Crystal  Symmetry  System  Theory  Result  expt.
trigonal Hf1 S3 Se7 Ti4  P3m1, trigonal  in the HfSn4S3Se7 lattice  HSEsol  calculated band gap 0.72 eV  -
monoclinic La1 Sb2 Se2 Y3  Pm, monoclinic  -  DFT (PBEsol)  v_L (polycrystal) 4.479 km/s; transverse elastic wave velocity in the polycrystal 2.530 km/s; Θ_D (elastic) 279.4 K  -
orthorhombic Al2 As2 In2 N1 P1  Amm2, orthorhombic  -  mBJ  calculated band gap 0.00 eV  -
tetragonal silver lanthanum molybdate  I-4, tetragonal  -  DFT (PBEsol)  polycrystalline shear modulus in the Voigt-Reuss-Hill approximation 24.43 GPa; polycrystalline Young's modulus (Hill) 66.58 GPa; elastic modulus C11 124.8 GPa; elastic modulus C12 71.65 GPa; elastic modulus C13 56.93 GPa  -
orthorhombic As1 Mg1 P1 Pb1  I2_12_12_1, orthorhombic  -  PET-OMat-S (machine-learned potential)  incompressibility 42 GPa  -
YIn2Ga2N5  Imm2  -  r2SCAN meta-GGA  effective mass of electrons 0.14 m0  -
tetragonal Ag2 Te4 Ti1 Zn1  I-4, tetragonal  -  DFT (PBEsol)  heat of formation -0.25 eV/atom  -
zinc-blende mercury telluride  -  -1.2% equibiaxial strain in (001)  DFT (PBEsol)  average volume per atom 34.3 Å^3/atom  unstrained HgTe (F-43m): volume 33.50 Å³/atom (diffraction)
CoNi3Ga4Ge4  I-42m  -2.4% uniaxial strain along [110]  r2SCAN meta-GGA  a-axis length 5.578 Å; length of lattice vector c 10.94 Å; crystallographic density D_x 7.850 g cm⁻³; ⟨d_NN⟩ 2.442 Å; smallest first-neighbour distance of nickel 2.429 Å; longest Ni bond length in the first coordination shell 2.789 Å  -
trigonal ordered HfS0.5Se1.5  P-3m1, trigonal  -  rVV10  elastic modulus C13 10.86 GPa; elastic modulus C33 42.18 GPa; elastic modulus C44 10.58 GPa; Poisson's ratio from the Hill-averaged bulk and shear moduli 0.234  -
orthorhombic N3 Ta2 V1  Amm2, orthorhombic  -  SevenNet-0 (machine-learned potential)  polycrystalline shear modulus in the Voigt-Reuss-Hill approximation 130.1 GPa; polycrystalline Young's modulus (Hill) 343.3 GPa; Poisson's ratio from the Hill-averaged bulk and shear moduli 0.320; v_L (polycrystal) 6.373 km/s; transverse elastic wave velocity in the polycrystal 3.281 km/s; Θ_D (elastic) 500.8 K  -
tetragonal Al2 C1 Te1  I-42d, tetragonal  -  HSE06 hybrid DFT  calculated lowest direct bandgap 1.407 eV; direction-averaged hole mass m_h (harmonic mean) 0.419 m0  -
IrSb3  Im-3  -1.6% biaxial strain in the (111) plane  HSE06 hybrid DFT  calculated band gap 0.74 eV  -
monoclinic Ge6 S1 Se2 Te3  C2, monoclinic  -  rev-vdW-DF2  average volume per atom 26.1 Å^3/atom  -
orthorhombic vanadium monosulfide  Pnma, orthorhombic  -1% equibiaxial strain in (001)  HSE06 hybrid DFT  N(E) within ~0.2 eV of E_F 0.420 states/eV per atom; strain energy per atom 2.538 meV per atom; ⟨σ_∥⟩ (tension positive) -2.976 GPa  -
cubic F1 Na3 Te1  Pm-3m, cubic  -  DFT-LDA  static k value 9.7  -